| Crystal | Space group | System | Functional | Theoretical band gap [eV] | measured |
|---|---|---|---|---|---|
| SrNi2P2 | I4/mmm | (110) in-plane biaxial strain of +2.4% | WC | 0.0 | unstrained SrNi2P2 (Immm): band gap 0 eV (a metal, no gap) |